Simulation summary

Q: What does r²SCAN give for a random alloy of Cr0.75Mn0.25As in P63/mmc?
A: The average Cr–As bond length is 2.58 angstrom and the average Mn–As bond length is 2.59 angstrom.

Q: What does r2SCAN with HSE06 band edges give for C_O in 3R-YCuO2?
A: The photoluminescence linewidth at 300 K for recombination of a valence-band hole with the defect in charge state -1 is 0.43 eV.

Task: estimate the r²SCAN result for a (1 1 0) slab of MgCu2-type ZrZn2 (terminated by Zn over ZrZn and, on the other side, terminated by ZrZn over Zn).
Answer: mean surface energy γ 1.77 J m⁻² and average of the principal surface stresses (mean of both faces, tension positive) 1.3 N/m

Task: estimate the r²SCAN result for a (0 0 1) slab of perovskite YRuO3 (terminated by 2 O over O, from the bulk band edges).
Answer: E_vac − E_CBM 4.08 eV

Q: What does r²SCAN give for a (10-12) slab of C3 Si1 Zr4 in P63/mmc (terminated by half a layer of Zr over C, Si, half a layer of Zr, ZrC, half a layer of Zr, Zr, 2 C, C, Si, Zr, half a layer of Zr and ZrC)?
A: The mean in-plane tensile surface stress is 2.9 N/m.

Task: estimate the r²SCAN result for the (110) surface of Rb3Au7 in Cmmm (ending in RbAu over Rb and, on the other side, ending in Rb over 2 Au).
Answer: mean surface energy γ 0.41 J m⁻² and average of the principal surface stresses (mean of both faces, tension positive) 0.5 N/m

Q: What does r²SCAN give for the (001) surface of Ni4PdAlP in P4/mmm (ending in PdAl over 2 Ni)?
A: The workfunction is 4.73 eV.

Q: What does r2SCAN+rVV10 with HSE06 band edges give for Fe on Ga's site in GaAl3Sb4 in P-43m (in the growth that favours it most)?
A: The ΔEf(q = +1) with the Fermi energy at the VBM is 1.94 eV, the ΔEf(q = 0) with the Fermi energy at the VBM is 1.55 eV, the ΔEf(q = -1) with the Fermi energy at the VBM is 2.07 eV and the ΔEf(q = -2) with the Fermi energy at the VBM is 3.51 eV.

Task: estimate the r2SCAN with HSE06 band edges result for H_i in hafnium zirconium oxide Hf7ZrO16 in P1.
Answer: charge-state transition level (+/-) referenced to the VBM 3.87 eV and charge-state transition level (+/-) under the CBM 2.03 eV

Q: What does r²SCAN give for a (0 0 1) slab of lanthanum ruthenium phosphide LaRu2P2 in I4/mmm (terminated by half a layer of La over P)?
A: The outward displacement of the outermost La atoms relative to the slab centre is -0.42 angstrom.

Q: What does r2SCAN with HSE06 band edges give for Li_i in ferroelectric orthorhombic ZrO2 (remark: further charges may be stable)?
A: The number of unpaired electrons (q = +1) is 0.00 and the number of unpaired electrons (q = 0) is 1.

Task: estimate the r2SCAN with HSE06 band edges result for V_Cd in wurtzite-stannite Cu2CdSiSe4 (Δμ at the growth limit of lowest defect ΔHf) (remark: further charges may be stable).
Answer: ΔEf(q = -1) with the Fermi energy at the VBM 2.02 eV and ΔEf(q = -2) with the Fermi energy at the VBM 2.32 eV

Q: What does r²SCAN give for Cu and Zn on each other's sites in Ca2Cu2Zn15 in R-3m (charge: 0)?
A: The total energy change on exchanging the positions of two nearby atoms is -0.26 eV.

Q: What does HSE06 give for a S_O-O_i pair in quartz (SiO2) in P3221 (remark: S_O–O_i(+2) has rearranged away from the named sites; the host may rearrange around S_O–O_i(+2))?
A: The charge-state transition level (2+/+) referenced to the VBM is 0.89 eV and the charge-state transition level (2+/+) under the CBM is 6.89 eV.

Task: estimate the r²SCAN result for a (1 0 1) slab of barium scandium oxide Ba4Sc3O10 in I4/mmm (terminated by ScO over O, ScO, O and Ba and, on the other side, terminated by O over ScO, O and Ba).
Answer: mean surface energy γ 0.86 J m⁻² and average of the principal surface stresses (mean of both faces, tension positive) 0.8 N/m

Q: What does r2SCAN with HSE06 band edges give for As on Se's site in RhSbSe in P213 (in the growth that favours it most)?
A: The ΔEf(q = 0) with the Fermi energy at the VBM is 1.07 eV and the ΔEf(q = -1) with the Fermi energy at the VBM is 1.08 eV.

Q: What does r²SCAN give for a (2 0 1) slab of Gd2Cu2Cd intermetallic in P4/mbm (terminated by Cu over Gd)?
A: The sphere-integrated magnetic moment of the topmost gadolinium atoms is 7.25 Bohr magnetons.

Task: estimate the r2SCAN with HSE06 band edges result for V_Cu in Cu2 Ge1 S3 in Imm2 (Δμ at the growth limit of lowest defect ΔHf).
Answer: ΔEf(q = 0) with the Fermi energy at the VBM 0.72 eV and ΔEf(q = -1) with the Fermi energy at the VBM 0.75 eV

Task: estimate the PBE0 result for a Ca_Ga-F_O pair in β-Ga2O3 in C2/m.
Answer: association energy (positive = bound) for Ca_Ga× + F_O• ⇌ (Ca_Ga–F_O)• 0.53 eV and association energy (positive = bound) for Ca_Ga′ + F_O• ⇌ (Ca_Ga–F_O)× 0.85 eV

Task: estimate the r2SCAN+rVV10 with HSE06 band edges result for Cl_S in ottemannite Sn2S3 (4c lattice site at (0.28, 0.25, 0.71) in reduced coordinates) (remark: further charges may be stable).
Answer: charge-state transition level (+/-) referenced to the VBM 0.96 eV and charge-state transition level (+/-) under the CBM 0.28 eV

Q: What does r²SCAN give for the lead zirconium oxide PbZrO3 in Pnma?
A: The atomic volume is 14.1 A^3/atom.
When PbZrO3 (Pbam) is measured, the volume is 14.27 Å³/atom (100 K, diffraction).

Q: What does HSE06 give for S on F's site in Li2GeF6 in P42/mnm (site 8j at 0.31 0.31 0.35) (remark: further charges may be stable)?
A: The charge-state transition level (0/-) referenced to the VBM is 5.57 eV and the charge-state transition level (0/-) under the CBM is 3.24 eV.

Q: What does r²SCAN give for a disordered solid solution of LaCuxAl1−xO3 (x = 0.375) in R-3c?
A: The ΔE_mix is 23.9 meV/atom, the interaction parameter Ω is 0.509 eV per shared site, the spin magnetisation per atom is 0.00 μB per atom, the volumetric mass density is 6.77 g/cm^3 and the departure of the cell volume from Vegard's law (positive if larger) is 0.4 %.

Q: What does HSE06 give for a (2 0 -1) slab of copper indium gallium selenide Cu3In2GaSe6 in C2 (terminated by 3 Se over Cu3InGa2, from the bulk band edges)?
A: The E_vac − E_CBM is 4.66 eV.